Fe5Co2Pd3 (No. 123) by DFT-PBE → density 9.175 g cm⁻³, mean nearest-neighbour distance 2.551 angstrom, length of lattice vector a 2.741 angstrom, lattice parameter c 17.25 angstrom, average distance from the Pd site to its 12 nearest neighbors 2.708 angstrom
Co2PI (No. 187) by DFT-PBE → E_f 0.0 eV atom⁻¹
Ge2InSbTe5 (No. 156), +3% uniaxial strain along [1-100] by rVV10 → average lateral strain -0.996 %
WMo3Te8 (Imm2) by rev-vdW-DF2 (remark: doubtful) → directionally averaged hole effective mass (harmonic mean) 1.521 mₑ
ThO2 (Fm-3m), +5.4% shear strain between [001] and [110] by DFT-PBEsol (remark: without LO-TO splitting) → highest optical phonon frequency at Γ 457 cm⁻¹ [experiment: ThO2 (Fm-3m): highest zone-centre phonon = 466 cm⁻¹ (by Raman spectroscopy, on a single crystal)]
SnGeSb4S8 (P1) by DFT-PBE → directionally averaged hole effective mass (harmonic mean) 0.678 mₑ
Mg3ZrHf2O9 (P4/mmm) by DFT (r2SCAN) → computed bandgap energy 1.5 eV
Hf3Se2Te4 (P3m1) by DFT-PBE → computed bandgap energy 0.0 eV